crystal  symmetry  system  functional  remark  result  lab value
ZrZn₂O₄  C2/m  -  DFT (r2SCAN)  -  average electron effective mass 0.39 m_0  -
alpha-GaN  -  [1-100] axis strained by +2.4%, remaining dimensions unchanged  hybrid DFT (HSE06)  -  theoretical Eg 2.97 eV  unstrained GaN (P63mc): band gap 3.5 eV (bulk)
Na3AgI3Br  Pm-3m  -  DFT (PBEsol)  -  volume 29.3 Å^3/atom  -
Cs2TeN2  R-3m  -  BEEF-vdW  -  average electron effective mass 1.58 m_0  -
CoTaGe  F-43m  -  DD-r²SCANH+SOC  -  theoretical Eg 1.62 eV  -
TiWTa₂C₂  Pm  -  DFT (PBEsol)  -  resistivity ρ at 300 K 34.3 μΩ·cm  -
ZnAg₂SiS₄  I-42m  -  r²SCAN+D3(BJ)-ATM  -  formation energy from the elements -0.63 eV/atom  -
r-BN  -  ε_[11-20] = +2%, uniaxial  r²SCAN+rVV10  without LO-TO splitting  highest Γ-point phonon frequency 1338 1/cm  unstrained BN (rhombohedral, ABC stacking, R3m): highest zone-centre phonon 1366 cm⁻¹ (powder, Raman spectroscopy)
MgLaNS  P4/mmm  -  DFT (PBEsol)  -  K0 98 GPa  -
Zn2GeSiSb3As  P1  -  MACE-MPA-0 (machine-learned potential)  -  K0 51 GPa  -
BSe  P63/mmc  -  vdW-DF3-opt2  -  theoretical Eg 0.00 eV  -
Hf₃Ba₃Sb₂P₄  P-1  -  DFT (r2SCAN)  -  lattice parameter a 7.085 angstrom; b 7.138 angstrom; unit-cell edge length c 7.758 angstrom; mass density 6.720 g/cm^3; average distance from each atom to its closest neighbor 2.812 angstrom  -
La₂GeMoO₈  I-4  +2.4% equibiaxial strain in (001), other strain components zero  DFT (r2SCAN)  -  lowest optical-branch frequency at the BZ center (negative for an imaginary mode) 89.31 1/cm; direction-averaged optical dielectric constant 4.222; directionally averaged long-wavelength refractive index 2.055; extraordinary minus ordinary refractive index -0.048  -
Ga₃InP₃Sb  P3m1  -  DFT (PBEsol)  -  volume 23.4 Å^3/atom  -
NbMoPd  P4/nmm  -2% biaxial strain in the (001) plane  DFT (PBEsol)  -  lowest optical-branch frequency at the BZ center (negative for an imaginary mode) 106.8 1/cm  -
Al₂Ga₂As₂PSb  P2  -  DFT (LDA)  -  average electron effective mass 0.10 m_0  -